Simulation summary

## AlYZn [#194]
BEEF-vdW results
average volume per atom: 20.9 Å^3/atom

## PdSe₂Ti₆ [#189]
DFT (PBEsol) results
average volume per atom: 15.8 Å^3/atom

## MgO₂Sc₆Zn [#225], (110)-plane biaxial strain: +0.8%
PET-OMat-S (machine-learned potential) results
average volume per atom: 17.7 Å^3/atom

## Mg₂O₄Pb [#12]
DFT-LDA results
average volume per atom: 11.9 Å^3/atom

## K₂S₂Zn [#72]
DFT (r2SCAN) results
average volume per atom: 26.2 Å^3/atom

## scheelite-type BaWO4 [I41/a], -0.75% biaxial strain in the (001) plane
DFT (PBEsol) results
average volume per atom: 16.4 Å^3/atom

## δ-molybdenum mononitride [#186], at 20 GPa
DFT (PBEsol) results
average volume per atom: 9.4 Å^3/atom
experiment: MoN (P63mc) at ambient pressure: volume 10.01 Å³/atom (diffraction)

## Lu2ScO2 [I4/mmm]
DFT (r2SCAN) results
average volume per atom: 21.8 Å^3/atom

## Hg₇MgTe₈ [#121]
PET-OMAD-S (machine-learned potential) results
average volume per atom: 34.5 Å^3/atom

## Zr3Se2 [I4/mmm], at 1.5 GPa
HSE06+D3(BJ) results
average volume per atom: 19.7 Å^3/atom

## Ba₃Br₂Sn [#71]
DFT (PBEsol) results
average volume per atom: 38.9 Å^3/atom

## TbPd4Au [F-43m]
DFT (PBEsol) results
average volume per atom: 16.9 Å^3/atom

## B₂Ni₂PdRu [#42], (010)-plane biaxial strain: -0.8%
DFT (PBEsol) results
average volume per atom: 9.9 Å^3/atom

## Nb₁₅Ti [#221]
r²SCAN+D3(BJ)-ATM results
average volume per atom: 17.8 Å^3/atom

## Fe₂MoTe₆ [#12]
r²SCAN+rVV10 results
average volume per atom: 23.7 Å^3/atom

## ZrPdGe4 [P2/m]
DFT (PBEsol) results
average volume per atom: 18.1 Å^3/atom

## V2ZrTaW4Si4 [Amm2]
DFT (PBEsol) results
average volume per atom: 14.7 Å^3/atom

## β-quartz silicon(IV) oxide
MACE-MPA-0 (machine-learned potential) results
average volume per atom: 14.0 Å^3/atom
experiment: volume 13.23 Å³/atom (diffraction)

## Ag₂CuIn₂ [#107]
AM05 results
average volume per atom: 18.3 Å^3/atom

## krypton [#229], at 1 GPa
r²SCAN+D3(BJ) results
average volume per atom: 39.6 Å^3/atom

## GaInN₂ [#164]
DFT (r2SCAN) results
average volume per atom: 11.0 Å^3/atom

## Zr2Ta3NbN2 [P4mm], -0.8% biaxial strain in the (001) plane
DFT (r2SCAN) results
average volume per atom: 15.3 Å^3/atom

## In3GaAl2As6 [Cm], +1.2% biaxial strain in the (001) plane
DFT (PBEsol) results
average volume per atom: 25.7 Å^3/atom

## CoGeV [#62], (100)-plane biaxial strain: +2%
DFT (r2SCAN) results
average volume per atom: 12.8 Å^3/atom